When the (11-20) surface of trigonal copper gallium telluride (P3m1) (6.4-Å-thick slab) is calculated with PBEsol, the calculated minimum direct band gap is 0.617 eV. Measurements on bulk CuGaTe2 (chalcopyrite, I-42d) find a band gap of 1.23 eV.
When the (100) surface of tetragonal Cs3H2F (I4/mmm) (10.8-Å-thick slab) is calculated with HSE06, the calculated minimum direct band gap is 2.709 eV.
We ran r2SCAN on the (10-10) surface of GaAl2N3 (P31m) (9.4 Å film) and found that its calculated minimum direct band gap is 3.047 eV. As measured, GaAl2N3 (alloy, P63mc) has a band gap of 4.87 eV (film, optical transmittance and reflectance).
We ran r2SCAN+D3(BJ)-ATM on the (010) surface of monoclinic MgCdZn2Se4 (Cm) (10.3-Å-thick slab) and found that its calculated minimum direct band gap is 2.289 eV.
When a sheet of As2Se3 (P-3m1) (3 layers) is calculated with LDA, the calculated minimum direct band gap is 0.465 eV. Experimentally, bulk As2Se3 (phase not stated) has a smallest direct gap of 2.2 eV (single crystal, optical absorption and photoconduction).
We ran HSE06 on the (11-20) surface of NaBeP (P-6m2) (14.6 Å film) and found that its calculated minimum direct band gap is 1.827 eV.
When the (100) surface of tetragonal Cs2CaCl2I2 (I4/mmm) (5.4-Å-thick slab) is calculated with HSE03, the calculated minimum direct band gap is 4.764 eV.
When Sn3Pt2S10 (C2/m) is calculated with HSE06+D3(BJ), the calculated minimum direct band gap is 2.240 eV and the harmonic average of the effective mass of holes over crystal directions is 1.374 mₑ.